First-principles data

With DFT-PBEsol, we obtain for A15 trivanadium silicide (Pm-3n) a G_iso of 50.1 GPa, a polycrystalline elastic modulus E of 139 GPa, a ν (polycrystalline) of 0.390, a C11 of 248 GPa, a C12 of 193 GPa and a C13 of 193 GPa. Experimentally, V3Si (Pm-3n) has a Young's modulus of 213 GPa (ultrasonic), a Poisson's ratio of 0.298, a C11 of 233.6 GPa (A15, single crystal, 77 K) and a C12 of 151 GPa (A15, single crystal, 77 K).
With RPBE, we obtain for Be3Al2Si6O18 (P6/mcc) a bulk modulus of 161 GPa. Measurements on it find a bulk modulus of 181 GPa (beryl, 298 K, adiabatic, Voigt-Reuss-Hill average).